Calculated properties

Formula & Symmetry & Case & experimental value & Functional & Remark & Calculated band gap Eg [eV] \\
\hline
Sb2Ga2Se3Te3 & P2/m & +1.8% shear strain between [010] and [100] & - & LDA & - & 0.00 \\
MoWNbS6 & Cm & - & - & GFN1-xTB (tight binding) & doubtful: it relaxed to a cell whose proportions differ from the given one's by over 8% & 0.00 \\
In2KTlO2 & Cm & at 4 GPa & - & r2SCAN & - & 0.00 \\
orthorhombic-I HfO2 & Pbca & +2% uniaxial strain along [100] & unstrained HfO2 (phase not stated): band gap 5.8 eV (approximate value) & HSE06 & - & 5.88 \\
Sn3S & Pmm2 & +1% biaxial strain in the (001) plane & - & vdW-DF-cx & - & 0.00 \\
Bi2PtPdO8 & P2/m & +1% biaxial strain in the (100) plane, other dimensions held & - & r2SCAN & - & 0.00 \\
C18H16O4S2 & P2_1/c & at 2 GPa & - & LDA & - & 2.50 \\
AlPdLa & C2/m & - & - & HSE06 & - & 0.00 \\
SnCdAs2 & Cm & on the lattice of HgSnAs2 & unstrained SnCdAs2 (I-42d): band gap 0.26 eV & HSEsol & - & 0.00 \\
CrRuSb2 & Pmc2_1 & - & - & HSE06 & - & 0.00 \\
Ru4OsCrV6 & Immm & - & - & AM05 & - & 0.00 \\
β-BaB2O4 & - & - & band gap 6.2 eV (β) & HSE06 & - & 6.61 \\
NiAs-type AlP & P63/mmc & -1.5% biaxial strain in the (11-20) plane & unstrained AlP (zincblende, F-43m): band gap 2.4 eV (indirect) & WC & - & 0.00 \\
Zr2CoNiPb2 & P-4m2 & - & - & PBEsol & - & 0.00 \\
C20H10N2 & P-1 & at 4 GPa & - & r²SCAN+rVV10 & - & 0.72 \\
Pd3ScZn2 & P4/mmm & - & - & M06-SX & - & 0.00 \\
InGaP2 & P3m1 & -0.75% biaxial strain in the (0001) plane & unstrained Ga0.5In0.5P (alloy, F-43m): band gap 1.98 eV & HSE06 & - & 1.52 \\
NiBaO2 & P3_121 & - & - & PBEsol+DMFT & - & 3.21 \\
RhIrZrMg & P-42m & - & - & HSEsol+SOC & - & 0.00 \\
Cs6TeSO8F2 & F-43m & +1.5% biaxial strain in the (111) plane & - & PBEsol & - & 2.31 \\
Cs3RhCl6 & R-3 & - & - & GW (G₀W₀@HSE06) & - & 5.03 \\
TaTi3C3 & Cmcm & - & - & HSE06 & - & 0.00 \\
AlZn2AgLa4 & C2 & - & - & HSE12s & - & 0.00 \\
AgC2N3 & Pnma & +3% biaxial strain in the (001) plane, other dimensions held & - & HSE06 & - & 4.92 \\